[r2SCAN+rVV10] Ca3CrN3 (Cmcm) (remark: doubtful: differences from other cells or methods may come from unequal k-meshes, smearings or other settings): largest local spin magnetic moment μ_spin = 0.778 μB
[r²SCAN] ordered In0.875Al0.125As (R3m), Va_As[0] defect (site 7 of 8), supercell size: 48 atoms: largest local spin magnetic moment μ_spin = 0.098 μB
[r2SCAN+rVV10] LiCrGe2O6 (C2/c), (010) surface, 8.5 Å film: largest local spin magnetic moment μ_spin = 2.535 μB
[LDA] pseudo-hollandite TlCr5Se8: largest local spin magnetic moment μ_spin = 3.335 μB
[HSE] Cs2OsCl5Br (I4mm): largest local spin magnetic moment μ_spin = 1.576 μB
[HSE] Cs5F4Cl (C2/m), neutral H interstitial, 30-atom cell: largest local spin magnetic moment μ_spin = 0.020 μB
[r2SCAN+rVV10] MoTlOI4 (C2), sheet, 2-layer slab (remark: not the ground state): largest local spin magnetic moment μ_spin = 0.476 μB
[HISS] Tl2MnCl2Br4 (I4/mmm): largest local spin magnetic moment μ_spin = 3.546 μB
[r2SCAN+rVV10] thallium manganese chloride (Pnma), (0 0 1) facet, 14.4 Å thick film: largest local spin magnetic moment μ_spin = 4.522 μB
[HSE] Ba2LaRuO6 (P-1) (remark: not the ground state; doubtful: differences from other cells or methods may come from unequal k-meshes, smearings or other settings): largest local spin magnetic moment μ_spin = 1.904 μB [expt.: ordered moment = 1.96 μB (powder, for Ru, neutron diffraction)]
[LDA] RbCrCl3 (C2/c) (remark: not the ground state): largest local spin magnetic moment μ_spin = 4.027 μB
[HSE06+D3(BJ)] HfTi3Br10I2 (Cm) (remark: doubtful): largest local spin magnetic moment μ_spin = 1.411 μB
[PBEsol+U] Sc2CrF8 (C2/m): largest local spin magnetic moment μ_spin = 3.746 μB
[r²SCAN] iron vanadate-IV, (0 0 1) facet, 7.1 Å thick film (remark: not the ground state): largest local spin magnetic moment μ_spin = 4.028 μB
[HSE06+D3(BJ)] VSn3SSe7 (Pm) (remark: doubtful: the run may have ended in a false, metastable or unconverged electronic or spin state): largest local spin magnetic moment μ_spin = 1.473 μB
[r²SCAN] strontium orthovanadate (R-3m), Sn_V defect, 25% Sn substitution (remark: doubtful: the cell's symmetry or starting geometry may have kept it from a lower structure): largest local spin magnetic moment μ_spin = 0.319 μB
[r²SCAN] V3Se4 (C2/m), (1 1 0) facet, 6.4 Å thick film (remark: not the ground state): largest local spin magnetic moment μ_spin = 2.281 μB
[optPBE-vdW] CaMnF6 (C2/m), (1 0 0) facet, 11.7 Å thick film: largest local spin magnetic moment μ_spin = 2.661 μB
[r2SCAN+D3(BJ)] SrBi2O4 (C2/m), Zr_Bi defect (site 2 of 2), 1 out of 8 (remark: doubtful: differences from other cells or methods may come from unequal k-meshes, smearings or other settings): largest local spin magnetic moment μ_spin = 0.127 μB
[r2SCAN+rVV10] VCoSi (R-3m), (11-20) facet, 7.5 Å thick film (remark: doubtful): largest local spin magnetic moment μ_spin = 2.083 μB
[GGA-PBEsol] Ca2MnO3 (P-3m1), Bi_Mn defect, 1 out of 4: largest local spin magnetic moment μ_spin = 4.256 μB
[HSE] Ba2SrMnO6 (Fm-3m): largest local spin magnetic moment μ_spin = 2.914 μB
[GGA-PBEsol] ordered Al0.5Ga0.5N (P3m1), Va_Al[0] defect (site 1 of 2), supercell size: 32 atoms: largest local spin magnetic moment μ_spin = 0.404 μB
[r2SCAN+D3(BJ)] Mg6Ti11BiO30 (P1): largest local spin magnetic moment μ_spin = 0.154 μB